According to r²SCAN, Ca2TeSe2 (No. 139) (at the lattice parameters of Ba2TeSe2) has an E_onset (α = 10 μm⁻¹) of 2.485 eV, a reflectivity at 589 nm of 27.18 %, a refractive index n (λ = 589 nm) of 3.177, an extinction coefficient k at 589 nm of 0.046, a refractive index n (λ = 193 nm) of 1.530 and an extinction coefficient k at 193 nm of 1.457.
At the r²SCAN level, In4PSb3 (No. 160) (ε_[0001] = -2.25%, uniaxial) shows an a-axis length of 4.549 angstrom, a length of lattice vector c of 43.39 angstrom, a mass per unit volume of 5.481 g cm⁻³, an average nearest-neighbor distance ⟨d_NN⟩ of 2.720 angstrom, a minimum first-shell distance around P of 2.544 angstrom and a longest P–X distance (X = first-shell neighbor) of 2.705 angstrom.
In experiments on SnMn2 (P63/mmc), the saturation moment per atom is 0.9 μB. According to vdW-DF-C09, Ni2In-type SnMn2 (ferromagnetic (11-20) planes stacked antiferromagnetically) has a magnetization M of 0.0 μ_B/atom.
At the DFT-LDA level, Nb2SSeTe2 (No. 156) (P3m1 atomic arrangement with 31% mixed pairs) (remark: doubtful: it includes the strain energy of another functional's geometry) shows an energy relative to the P3m1 ordering with 8% unlike pairs of -7.315 meV/atom.
According to GGA-PBEsol, MgGeTeO6 (No. 149) has a G_VRH of 72.30 GPa, an E_Hill of 183.1 GPa, a C11 of 306.8 GPa, a C12 of 128.7 GPa and a C13 of 58.25 GPa.
According to HSE, Ca4Sr2SeTe5 (No. 12) (ε_[010] = -2%, uniaxial) (remark: doubtful) has a m_e* of 0.34 mₑ.
At the HSE level, BeMnSe2 (No. 115) (↑↑ spin arrangement) shows a largest local spin magnetic moment μ_spin of 4.466 μ_B.
In the lab, unstrained SnSe (Pnma) shows a band gap of 0.9 eV (approximate). At the r²SCANh level, alpha-tin selenide (No. 62) (sheared by +3.38% between the [010] and [001] axes) shows a calculated band gap of 1.2 eV.
At the r²SCAN+D3(BJ) level, Sn2TiHfSe2Te6 (No. 1) shows a density of states within about 0.4 eV of the Fermi energy of 0.361 states/eV per atom.
According to r²SCAN, Y2O (P-3m1) has a formation energy from the elements of -2.0 eV per atom.
According to PBE+U, V4RbO9 (No. 40) has a formation energy from the elements of -2.4 eV per atom.
In experiments on BaFeO3 (Pm-3m), the saturation moment per atom is 0.7 μB (cubic perovskite, powder, in a saturating field, magnetisation). According to r²SCAN+SOC, cubic BaFeO3 (Pm-3m) has a magnetization M of 0.8 μ_B/atom.